DFT results

Crystal	Space group	Case	Theory	Remark	Result	experiment
CdSiH6	R-3, rhombohedral	-	HSE06	doubtful	theoretical energy band gap 0.62 eV	-
BaLa5O8	I-4, tetragonal	-	SevenNet-0 (machine-learned potential)	doubtful: the cell is unstable against strain in DFT	G_Hill 24.08 GPa; Young's modulus E in the Hill approximation 66.75 GPa; elastic tensor component C11 144.0 GPa; elastic tensor component C12 80.86 GPa; elastic tensor component C13 70.52 GPa; elastic tensor component C33 147.1 GPa	-
MgNi2Te3	P6322	-1.6% biaxial strain in the (0001) plane	HSE06	-	theoretical energy band gap 0.00 eV	-
As2S3	P-1, triclinic	-1% (001) biaxial strain	r²SCAN+D3(BJ)	-	mean atomic volume 24.2 A^3/atom	unstrained As2S3 (P-1): volume 24.42 Å³/atom (diffraction)